Simulation summary

Within r²SCAN with spin–orbit coupling, tetragonal Rb2TeI6 [P4/mnc] is found to have a r2SCAN gap with the coupling of 1.46 eV. When it is measured, the optical gap is 1.43 eV (optical).
In3SBr7 [P3m1] was studied in r²SCAN with spin–orbit coupling, where its r2SCAN gap with the coupling equals 2.62 eV.
the sodium bismuth selenide Na5BiSe4 [Immm] was studied in r²SCAN with spin–orbit coupling, where its r2SCAN gap with the coupling equals 1.28 eV.
Within r²SCAN with spin–orbit coupling, FePSe [P21/c] is found to have a r2SCAN gap with the coupling of 1.20 eV.
C10H17N5O5 [P21] was studied in r²SCAN with spin–orbit coupling, where its r2SCAN gap with the coupling equals 4.30 eV.
beta-Mg3As2 was studied in r²SCAN with spin–orbit coupling, where its r2SCAN gap with the coupling equals 1.39 eV. Measurements on Mg3As2 (cubic, Ia-3) find a band gap of 2.6 eV.
Within r²SCAN with spin–orbit coupling, Al2P2Se6 [R3] is found to have a r2SCAN gap with the coupling of 0.75 eV.
antifluorite K2O was studied in r²SCAN with spin–orbit coupling, where its r2SCAN gap with the coupling equals 2.25 eV.
Within r²SCAN with spin–orbit coupling, C15H10O2 [P-1] is found to have a r2SCAN gap with the coupling of 2.73 eV.
Within r²SCAN with spin–orbit coupling, the cesium scandium selenide CsScSe4 [P4/nbm] is found to have a r2SCAN gap with the coupling of 0.47 eV.
Within r²SCAN with spin–orbit coupling, the rubidium sodium lead arsenide RbNaPb2As2 [P3m1] is found to have a r2SCAN gap with the coupling of 0.28 eV.
SiAs [R-3m] was studied in r²SCAN with spin–orbit coupling, where its r2SCAN gap with the coupling equals 0.76 eV. When SiAs (C2/m) is measured, the band gap is 1.45 eV (powder, diffuse reflectance).
C11H5N3O4 [P-1] was studied in r²SCAN with spin–orbit coupling, where its r2SCAN gap with the coupling equals 1.66 eV.
Within r²SCAN with spin–orbit coupling, Sr3Sc2Si3O12 [Ia-3d] is found to have a r2SCAN gap with the coupling of 4.30 eV.
Ir(SH)S [R3m] was studied in r²SCAN with spin–orbit coupling, where its r2SCAN gap with the coupling equals 1.59 eV.
Within r²SCAN with spin–orbit coupling, RbKAg2Po2 [P-3m1] is found to have a r2SCAN gap with the coupling of 0.00 eV.
RbNa3Zn2Sn2 [Pm] was studied in r²SCAN with spin–orbit coupling, where its r2SCAN gap with the coupling equals 0.08 eV.
TcC4H6S4 [C2/m] was studied in r²SCAN with spin–orbit coupling, where its r2SCAN gap with the coupling equals 1.72 eV.
Within r²SCAN with spin–orbit coupling, Na3Ag(NO3)4 [R32] is found to have a r2SCAN gap with the coupling of 2.73 eV.
Within r²SCAN with spin–orbit coupling, NaLiPbSe2 [C2/m] is found to have a r2SCAN gap with the coupling of 1.66 eV.
LaSc3Se6 [P21/m] was studied in r²SCAN with spin–orbit coupling, where its r2SCAN gap with the coupling equals 0.63 eV.
the francium beryllium fluoride FrBeF3 [Pnma] was studied in r²SCAN with spin–orbit coupling, where its r2SCAN gap with the coupling equals 6.90 eV.
Within r²SCAN with spin–orbit coupling, the rubidium beryllium hydride Rb2BeH4 [Pnma] is found to have a r2SCAN gap with the coupling of 5.16 eV.
CsBePO4 [Pnma] was studied in r²SCAN with spin–orbit coupling, where its r2SCAN gap with the coupling equals 6.07 eV.